Computed values

With HISS+SOC, we obtain for MoO3-II (P21/m) (-1.5% uniaxial strain along [001]) a theoretical smallest direct gap of 4.965 eV. In the lab, MoO3 (orthorhombic alpha-MoO3, Pnma) shows a smallest direct gap of 3.2 eV (nanostructure, diffuse reflectance spectroscopy).

Calculations on Mg4CsPAs2 (P4/mmm) ((100)-plane biaxial strain: +1%) with HSE06 yield a theoretical smallest direct gap of 2.030 eV, an energy relative to the unstrained cell of 1.133 meV/atom and a mean in-plane stress, positive in tension of 0.674 GPa.

Calculations on SeO2 (Pmc21) with r²SCAN+D4 yield a theoretical smallest direct gap of 4.489 eV.

Calculations on Ga3CuP2S2 (P-4m2) with SG4 yield a theoretical smallest direct gap of 0.754 eV.